DFT results

* Ba2LuRuO6 in Fm-3m, started as Fm-3m: HSE06 hybrid DFT average volume per atom 14 Å³/atom; vs experiment: volume 14.15 Å³/atom (diffraction)